First-principles data

Sr1 Te3 [P-421m, #113]
functional: PBEsol
C13: 21.29 GPa
C33: 67.93 GPa
C44: 23.00 GPa
Hill-averaged Poisson ratio: 0.253
vL (polycrystal): 3.218 km s⁻¹
polycrystalline transverse sound velocity: 1.850 km s⁻¹

Mn1 Ta2 [I4/mmm, #139]
functional: vdW-DF-cx
C13: 178.6 GPa
C33: 375.4 GPa
C44: 101.3 GPa
Hill-averaged Poisson ratio: 0.316
vL (polycrystal): 5.077 km s⁻¹
polycrystalline transverse sound velocity: 2.633 km s⁻¹

Ir1 Ni2 Ta1 [P4/mmm, #123]
functional: r2SCAN
C13: 194.2 GPa
C33: 376.7 GPa
C44: 162.0 GPa
Hill-averaged Poisson ratio: 0.294
vL (polycrystal): 5.350 km s⁻¹
polycrystalline transverse sound velocity: 2.890 km s⁻¹

Fe1 I4 [I-42m, #121]
functional: r2SCAN+D3(BJ)
C13: 11.19 GPa
C33: 15.75 GPa
C44: 3.33 GPa
highest spin moment of any atom: 3.552 Bohr magnetons
Hill-averaged Poisson ratio: 0.389

Cd1 Sn1 Te2 [P4/mmm, #123]
functional: LDA
C13: 21.43 GPa
C33: 133.0 GPa
C44: 16.14 GPa
Hill-averaged Poisson ratio: 0.296
vL (polycrystal): 3.647 km s⁻¹
polycrystalline transverse sound velocity: 1.964 km s⁻¹

Sn1 Te1 [P63/mmc, #194]
functional: PBEsol
C13: 40.70 GPa
C33: 86.82 GPa
C44: 37.29 GPa
Hill-averaged Poisson ratio: 0.301
vL (polycrystal): 3.344 km s⁻¹
polycrystalline transverse sound velocity: 1.784 km s⁻¹
measured: Sn1 Te1 (Fm-3m): Poisson's ratio = 0.267 (isotropic average of measured elastic constants), longitudinal speed of sound = 3.23 km/s (298 K), transverse speed of sound = 1750 m/s (ultrasonic pulse echo)

Mo1 O4 Pb1 [I41/amd, #141]
functional: r2SCAN
C13: 50.19 GPa
C33: 145.3 GPa
C44: 15.69 GPa
Hill-averaged Poisson ratio: 0.385
vL (polycrystal): 3.973 km s⁻¹
polycrystalline transverse sound velocity: 1.721 km s⁻¹
measured: Mo1 O4 Pb1 (I41/a): Poisson's ratio = 0.35, longitudinal speed of sound = 3.75 km/s, transverse speed of sound = 1.899 km/s (298 K, Hill average from single-crystal elastic constants, ultrasonic pulse)

TaRhNi2 [P4/mmm]
functional: r2SCAN
C13: 183.8 GPa
C33: 367.2 GPa
C44: 154.0 GPa
Hill-averaged Poisson ratio: 0.289
vL (polycrystal): 5.712 km s⁻¹
polycrystalline transverse sound velocity: 3.112 km s⁻¹